{"formula": "tetragonal CdO2Sn", "sg": "P4/nmm", "xc": "DFT (LDA)", "formation energy from the elements [eV atom⁻¹]": -1.28}
{"formula": "Se2Ti", "case": "two-dimensional crystal", "xc": "DFT-PBE", "frequency of the lowest Γ-point optical mode (negative values denote imaginary frequencies) [cm^-1]": 120.3}
{"formula": "trigonal MoN2W", "sg": "P3m1", "case": "uniaxial [11-20] strain of +2.4%", "xc": "DFT-PBEsol", "unit cell dimension a [Å]": 2.838, "c-axis lattice parameter [Å]": 11.36, "theoretical density [g/cm3]": 12.72, "average nearest-neighbour interatomic distance [Å]": 2.143, "shortest W nearest-neighbour distance [Å]": 2.118, "maximum distance from W to its first-shell neighbors [Å]": 2.239}
{"formula": "ZrS2", "sg": "Pca21", "xc": "GFN1-xTB (tight binding)", "volume [Å³/atom]": 20.4}
{"formula": "monoclinic CuF3P3Ta2", "sg": "Cm", "xc": "DFT-r2SCAN", "D(EF) [states/eV per atom]": 0.326}
{"formula": "trigonal In2SSe", "sg": "P-3m1", "case": "(0001) biaxial strain, ε = -1.5%", "xc": "PBE+D3(BJ)", "unit cell dimension a [Å]": 3.897, "c-axis lattice parameter [Å]": 16.62, "theoretical density [g/cm3]": 5.176, "average nearest-neighbour interatomic distance [Å]": 2.584, "shortest Se nearest-neighbour distance [Å]": 2.631, "maximum distance from Se to its first-shell neighbors [Å]": 2.631}
{"formula": "rhombohedral FeSbSe3", "sg": "R3", "case": "uniaxial [11-20] strain of -1.6%", "xc": "DFT-PBEsol", "volume [Å³/atom]": 22.0}
{"formula": "K2MnF4", "sg": "I4/mmm", "lab value": "ordered moment 4.54 μB (K2NiF4 type, single crystal, for Mn, 4.2 K, neutron scattering)", "xc": "DFT-r2SCAN", "maximum atom-resolved spin moment [Bohr magnetons]": 4.470}
{"formula": "lithium formate monohydrate (LiCH3O3)", "case": "(001) biaxial strain, ε = -0.5%", "xc": "PBE+D3(BJ)", "calculated electronic band gap [eV]": 5.23}
{"formula": "LuIn3", "sg": "Pm-3m", "case": "-2.4% biaxial strain in the (001) plane", "lab value": "unstrained LuIn3 (Pm-3m): volume 23.59 Å³/atom (diffraction)", "xc": "DFT-PBEsol", "volume [Å³/atom]": 22.3}
{"formula": "orthorhombic GaInNSb", "sg": "Pmc2_1", "case": "uniaxial [001] strain of +1%", "xc": "DFT-r2SCAN", "unit cell dimension a [Å]": 3.972, "b-axis lattice constant [Å]": 6.867, "c-axis lattice parameter [Å]": 6.248, "theoretical density [g/cm3]": 6.242, "average nearest-neighbour interatomic distance [Å]": 2.210, "shortest Sb nearest-neighbour distance [Å]": 2.626}
{"formula": "beta-Si3N4", "sg": "P63/m", "case": "-1.6% uniaxial strain along [0001]", "xc": "SevenNet-l3i5 (machine-learned potential)", "E(ε) − E(0) [meV atom⁻¹]": 4.038, "uniaxial stress (+ tensile, − compressive) [GPa]": -7.703}
{"formula": "rock-salt AsSn", "xc": "SCAN", "DOS within ~0.2 eV of EF [states/eV per atom]": 0.317, "mean carrier speed at the Fermi energy [10⁵ m/s]": 15.04}
{"formula": "trigonal MoS2Se4Ti2", "sg": "P3m1", "xc": "DFT (LDA)", "remark": "doubtful: it includes the strain energy of another functional's geometry", "formation energy from the elements [eV atom⁻¹]": -1.01}
{"formula": "tetragonal HfS4Ti", "sg": "I-4m2", "case": "(100) biaxial strain, ε = +0.5%", "xc": "DFT-r2SCAN", "c-axis lattice parameter [Å]": 10.81, "theoretical density [g/cm3]": 4.457, "average nearest-neighbour interatomic distance [Å]": 2.438, "shortest S nearest-neighbour distance [Å]": 2.393, "maximum distance from S to its first-shell neighbors [Å]": 2.511, "lattice strain perpendicular to the (100) planes [%]": -0.209}
{"formula": "rhombohedral CNNbV", "sg": "R3m", "case": "(0001) biaxial strain, ε = -0.8%", "xc": "MACE-MPA-0 (machine-learned potential)", "volume [Å³/atom]": 10.0}
{"formula": "monoclinic NbO8TiV2", "sg": "C2/m", "xc": "vdW-DF-C09", "net magnetic moment μ [Bohr magnetons per atom]": 0.25}
{"formula": "cubic Ni3Si", "sg": "Pm-3m", "case": "constrained to the Ni3Ge lattice", "xc": "PET-OMat-S (machine-learned potential)", "frequency of the lowest Γ-point optical mode (negative values denote imaginary frequencies) [cm^-1]": 165.4}
{"formula": "Al3GaSe6", "sg": "R3", "xc": "DFT-PBE", "volume [Å³/atom]": 21.3}
{"formula": "rhombohedral AlGaO6Sc2", "sg": "R3", "xc": "DFT-PBE", "formation energy from the elements [eV atom⁻¹]": -2.93}
{"formula": "YNi2P2", "sg": "I4/mmm", "xc": "DFT-PBEsol", "remark": "without LO-TO splitting", "highest phonon wavenumber at q = 0 (without LO–TO splitting) [cm^-1]": 405}
{"formula": "purple gold (Al2Au)", "case": "pressurized to 5 GPa", "lab value": "Al2Au (Fm-3m) at ambient pressure: volume 18.00 Å³/atom (diffraction)", "xc": "DFT-PBEsol", "volume [Å³/atom]": 17.4}
{"formula": "B2 AlRh", "sg": "Pm-3m", "xc": "PET-OMat-S (machine-learned potential)", "shear modulus (VRH average) [GPa]": 92.50, "E_Hill [GPa]": 238.7, "C11 [GPa]": 288.4, "C12 [GPa]": 140.1, "C44 [GPa]": 107.3, "Poisson's ratio (Voigt–Reuss–Hill average)": 0.290}
{"formula": "BiSbTe3", "case": "two-dimensional crystal", "xc": "DFT-PBE", "CBM depth below vacuum [eV]": 4.47}